{"formula": "Zn4Ge2SnSiN8", "sg": "P1", "xc": "DFT-PBE", "crystallographic density D_x [g/cm^3]": 5.791, "mean distance to the closest neighbouring atom [Å]": 1.895, "length of lattice vector a [Å]": 5.262, "b-axis lattice constant [Å]": 5.560, "lattice parameter c [Å]": 6.524, "average distance between Si and its 4 nearest neighbours [Å]": 1.771}
{"formula": "TaMoN2", "sg": "P-3m1", "xc": "DFT-PBEsol", "cell volume per atom [Å^3/atom]": 10}
{"formula": "SiGeO4", "sg": "Cmmm", "case": "(100) surface, 6.1 Å film", "xc": "SevenNet-0 (machine-learned potential)", "surface energy per unit area [J/m2]": 0.8}
{"formula": "Sn2AsBr", "sg": "Pmn2_1", "xc": "DFT (LDA)", "calculated band gap [eV]": 0.3}
{"formula": "WMoTe4", "sg": "C2/m", "case": "two-dimensional crystal, 2 monolayers", "xc": "DFT-PBE", "ionization potential [eV]": 4.7}
{"formula": "ZrSi2", "sg": "Fddd", "case": "(110) facet, 6.6 Å thick", "xc": "DFT-PBE", "surface energy per unit area [J/m2]": 2.0}
{"formula": "β-FeB", "sg": "Pnma", "xc": "DFT-PBE", "net magnetic moment μ [μB/atom]": 0.6, "lab value": "saturation moment per atom = 0.56 μB (extrapolated to 0 K)"}
{"formula": "hexagonal Na3Sb", "case": "(0001) facet, 14.3 Å thick", "xc": "DFT-PBEsol", "calculated band gap [eV]": 0.5, "lab value": "Na3Sb (hexagonal, P63/mmc): band gap = 1.1 eV (n-type photocathode)"}
{"formula": "Bi4Se3S3", "sg": "P2/m", "xc": "SevenNet-l3i5+D3(BJ) (machine-learned potential)", "B_0 [GPa]": 30}
{"formula": "β-HGaO2", "sg": "Pmn2_1", "xc": "PBE0", "calculated max. energy gap near E_F [eV]": 5.927, "calculated HOMO-LUMO gap [eV]": 5.927, "lab value": "HGaO2 (Pnma): band gap = 4.9 eV (nanostructure, UV-vis absorption)"}
{"formula": "GaAl5N6", "sg": "P31m", "case": "(10-10) surface, 4.7 Å film", "xc": "HSE06@PBE", "ionization potential [eV]": 6.3}
{"formula": "defect stannite ZnIn2Se4", "sg": "I-42m", "case": "(101) facet, 10.5 Å thick", "xc": "DFT-PBE", "surface energy per unit area [J/m2]": 0.4}
{"formula": "SnSiC2", "sg": "P3m1", "case": "(11-20) facet, 6.7 Å thick", "xc": "DFT-PBEsol", "ionization potential [eV]": 5.0}
{"formula": "CdMgTe2", "sg": "P3m1", "case": "antimony replacing tellurium (next to 3 Cd and 1 Mg), +1.6% (0001) epitaxial strain, dopant fraction 1/18", "xc": "mBJ", "calculated max. energy gap near E_F [eV]": 1.869, "calculated HOMO-LUMO gap [eV]": 0.000}
{"formula": "Sc3In2N5", "sg": "I4/mmm", "xc": "DFT-PBEsol", "remark": "doubtful: the gap is so narrow that the bands may be inverted", "effective mass of electrons [m_0]": 0.24}
{"formula": "TaNiSi", "sg": "F-43m", "case": "(110) facet, 7.9 Å thick", "xc": "SevenNet-l3i5 (machine-learned potential)", "surface energy per unit area [J/m2]": 1.9}
{"formula": "zinc-blende SiGe", "sg": "F-43m", "case": "(110) surface, 5.9 Å film, hydrogen-capped", "xc": "DFT-PBEsol", "E_vac − E_CBM [eV]": 3.2}
{"formula": "Hf2ZrSe6", "sg": "C2/m", "case": "sheet, 3 layers", "xc": "DFT-PBEsol", "E_vac − E_CBM [eV]": 5.3}
{"formula": "WMoCuAl5", "sg": "P4/mmm", "xc": "optB88-vdW", "density of electronic states g(E) within roughly 0.4 eV on either side of the Fermi level [states/eV per atom]": 0.176}
{"formula": "Ti2InN3", "sg": "P-3m1", "case": "(10-10) facet, 8.0 Å thick", "xc": "DFT-PBEsol", "mean distance to the closest neighbouring atom [Å]": 1.933, "separation of the film's two opposite outermost atomic planes [Å]": 7.503, "minimum nearest-neighbour distance [Å]": 1.794}
{"formula": "Cu2TlTe2", "sg": "I4/mmm", "case": "(100) facet, 5.9 Å thick", "xc": "DFT-PBEsol", "mean distance to the closest neighbouring atom [Å]": 2.669, "separation of the film's two opposite outermost atomic planes [Å]": 4.419, "minimum nearest-neighbour distance [Å]": 2.419}
{"formula": "PdSe2", "sg": "Pbca", "case": "neutral palladium antisite on the selenium site, 24-atom supercell, Se-rich conditions", "xc": "rVV10", "ΔE_f [eV]": 1.5}
{"formula": "BaZrO3", "sg": "I4/mcm", "xc": "rigid-ion Morse (force field)", "remark": "doubtful", "cell volume per atom [Å^3/atom]": 15, "lab value": "BaZrO3 (Pm-3m): volume = 14.73 Å³/atom (diffraction)"}
{"formula": "TiNbH4", "sg": "R-3m", "case": "molybdenum replacing titanium, 1/4 substitution", "xc": "PET-OMat-S (machine-learned potential)", "substitution energy E_sub [eV]": 1.6}
{"formula": "Al3InP2As2", "sg": "P1", "xc": "DFT-PBE", "m_h* (harmonic average over directions) [m_0]": 0.265, "alloy formation enthalpy from the Cm parent compounds In2PAs and Al2PAs [meV per atom]": 11.69}
{"formula": "CoFe", "sg": "Cmme", "case": "(010) facet, 6.0 Å thick", "xc": "EAM (force field)", "surface energy per unit area [J/m2]": 1.8}
{"formula": "Ti2NbCN2", "sg": "Imm2", "case": "(010) facet, 8.6 Å thick", "xc": "DFT-r2SCAN", "surface energy per unit area [J/m2]": 1.6}
{"formula": "Ga2Al3P5", "sg": "Cm", "case": "neutral Ga vacancy (site 1 of 2), 30-atom cell, from the pure elements", "xc": "MACE-MPA-0 (machine-learned potential)", "ΔE_f [eV]": 2.8}
{"formula": "Fe2Co5", "sg": "C2/m", "case": "(100) facet, 11.8 Å thick", "xc": "DFT-r2SCAN", "density of electronic states g(E) within roughly 0.2 eV on either side of the Fermi level [states/eV per atom]": 0.717, "electron spin polarization in an energy window around E_F [%]": -61.24, "largest single-site spin moment (m_max) [μ_B]": 3.161}
{"formula": "KNa4Cl5", "sg": "C2/m", "case": "neutral vacancy on the chlorine sublattice (site 1 of 3), simulation box of 30 atoms", "xc": "DFT-r2SCAN", "net μ_spin per cell [μ_B]": 1, "largest single-site spin moment (m_max) [μ_B]": 0.018}
{"formula": "GeBi2Te4", "case": "sheet", "xc": "HSE06@PBE", "remark": "doubtful", "ionization potential [eV]": 5.4}
{"formula": "MoAl2", "sg": "P4/mmm", "xc": "DFT-PBE", "length of lattice vector a [Å]": 4.564, "lattice parameter c [Å]": 2.760}